DFT results

| formula | symmetry | case | method | remark | result | lab value |
|---|---|---|---|---|---|---|
| cadmium telluride (CdTe) | - | +3.6% equibiaxial strain in (001), other strain components zero | r²SCAN | - | electron effective mass 0.08 m0 | unstrained CdTe (F-43m): electron mass = 0.11 m_e (density-of-states) |
| delafossite CuGaO2 | No. 166 | - | GGA-PBEsol | - | c33 497.3 GPa; c44 30.26 GPa; VRH Poisson's ratio 0.335; polycrystalline longitudinal elastic wave velocity vl 6.305 km s⁻¹; polycrystalline transverse sound velocity 3.138 km s⁻¹; Debye characteristic temperature from elastic data 472.2 K | - |
| rock-salt RbF | - | under an applied pressure of 1 GPa | GGA-PBEsol | - | bulk modulus B 34 GPa | RbF (NaCl type, Fm-3m) at ambient pressure: bulk modulus = 27.3 GPa |
| rutile ZnF2 | - | - | GGA-PBE | - | volume per atom 12.2 Å³ per atom | volume = 11.56 Å³/atom (293 K, diffraction) |
| strontium indium tantalum oxide (Sr2InTaO6) | No. 87 | - | GGA-PBEsol | without LO-TO splitting | maximum zone-center phonon frequency (no LO-TO splitting) 817 cm^-1 | - |
| alpha-Ta2C | - | +1% axial strain in the [0001] direction | GGA-PBE | - | volume per atom 14.1 Å³ per atom | unstrained Ta2C (P-3m1): volume = 13.77 Å³/atom (293 K, diffraction) |
| molybdenum titanium nitride (MoTiN2) | No. 187 | fixed HfTiN2 cell | r²SCAN | doubtful | intrinsic resistivity at 300 K 101.6 uOhm cm | - |
| niobium vanadium boride (NbVB) | No. 156 | - | GGA-PBEsol | - | formation energy -0.20 eV atom⁻¹ | - |
| rock-salt TaC | - | under biaxial strain of -0.8% in the (001) plane | GGA-PBEsol | - | density of electronic states g(E) within roughly 0.2 eV on either side of the Fermi level 0.309 states/eV per atom; avg. Fermi velocity vF 9.693 10⁵ m/s; ħω_p (directional average) 8.407 eV; in-plane Drude plasma frequency 8.442 eV; ωp ∥ c 8.338 eV; direction-averaged resistivity scaling figure of merit (ρ0λ) 6.819 10⁻¹⁶ Ω m² | unstrained TaC (Fm-3m): plasma energy = 7.9 eV (fit to optical phase data) |
| magnesium beryllium nitride (MgBe2N2) | No. 164 | +0.5% axial strain in the [0001] direction | GGA-PBEsol | without LO-TO splitting | maximum zone-center phonon frequency (no LO-TO splitting) 780 cm^-1 | - |
| graphite (C) | P63/mmc | -1.2% biaxial strain in the (0001) plane | LDA | - | volume per atom 8.3 Å³ per atom | unstrained C (P63/mmc): volume = 8.82 Å³/atom (diffraction) |
| hexagonal close-packed Os | - | - | GGA-PBEsol | - | unit cell dimension a 2.727 Å; c lattice constant 4.309 Å; calculated density 22.76 g/cm³; average distance from each atom to its closest neighbor 2.668 Å; minimum first-shell coordination distance d_min of Os 2.668 Å; maximum first-shell bond length around osmium 2.727 Å | a = 2.72, c = 4.314 Å (hcp (A3)), density = 22.5 g/cm³ (hcp, 293 K) |
| CrB-type CaSi | - | - | GGA-PBEsol | - | unit cell dimension a 4.474 Å; unit cell dimension b 10.65 Å; c lattice constant 3.863 Å; calculated density 2.459 g/cm³; average distance from each atom to its closest neighbor 2.740 Å; minimum first-shell coordination distance d_min of Ca 3.049 Å | a = 4.59, b = 10.795, c = 3.91 Å (diffraction, on the paper's own axes), density = 2.39 g/cm³ (orthorhombic, 298 K) |
| B3 BeTe | - | -1% axial strain in the [111] direction | GGA-PBEsol | - | unit cell dimension a 5.595 Å; calculated density 5.180 g/cm³; average distance from each atom to its closest neighbor 2.414 Å; minimum first-shell coordination distance d_min of Te 2.414 Å; maximum first-shell bond length around tellurium 2.426 Å; avg. transverse strain εT 0.179 % | unstrained BeTe (sphalerite, F-43m): a = 5.626 Å (298 K); unstrained BeTe (zincblende, F-43m): density = 5.09 g/cm³ (calculated density) |
| indium aluminum phosphide (InAl2P3) | No. 44 | - | PBEsol+D3(BJ) | - | calculated band-gap energy 1.38 eV | - |
| cesium antimonide (Cs3Sb) | No. 194 | - | TASK | - | electron effective mass 0.37 m0 | - |
| D022 TaAl3 | No. 139 | - | GGA-PBEsol | doubtful | intrinsic resistivity at 300 K 23.7 uOhm cm | resistivity = 141.9 μΩ cm |
| delafossite AgInO2 | No. 166 | - | SCAN | doubtful | directional harmonic mean hole mass ⟨1/mh*⟩⁻¹ 0.893 m0 | - |
| L10 TiAl | - | under an applied pressure of 10 GPa | r²SCAN | - | intrinsic resistivity at 300 K 14.7 uOhm cm | TiAl (phase not stated) at ambient pressure: resistivity = 48.5 μΩ cm (fused sample) |
| wolframite InTaO4 | No. 13 | fixed YTaO4 cell | AM05 | - | directional harmonic mean hole mass ⟨1/mh*⟩⁻¹ 3.008 m0 | - |
| rhombohedral KNbO3 | - | +0.5% axial strain in the [0001] direction | GGA-PBEsol | - | volume per atom 12.9 Å³ per atom | unstrained KNbO3 (P4mm): volume = 12.98 Å³/atom (diffraction) |
| beryllium mercury sulfide (BeHgS2) | No. 115 | - | HSEsol | - | calculated band-gap energy 2.10 eV | - |
| TiNbCN | No. 123 | - | GGA-PBEsol | - | bulk modulus B 308 GPa | - |
| 2H-SiC | No. 186 | - | GGA-PBEsol | - | lowest zone-center optical phonon frequency (negative if imaginary) 253.3 cm^-1; orientation-averaged phonon thermal conductivity at 300 K 489.1 W m-1 K-1; κph(300 K) perpendicular to the c axis 513.7 W m-1 K-1; lattice thermal conductivity κL along c at 300 K 439.9 W m-1 K-1; average κL at 300 K (isotopically pure) 553.9 W m-1 K-1 | SiC (4H, P63mc): thermal conductivity = 4.9 W/(cm K), or 490 W/(m K) (300 K); SiC (6H, P63mc): thermal conductivity = 273 W/(m K) (single crystal, along c, 300 K, semi-insulating); SiC (hexagonal α, P63mc): thermal conductivity = 490 W/(m K) (single crystal, in the basal plane, 298 K) |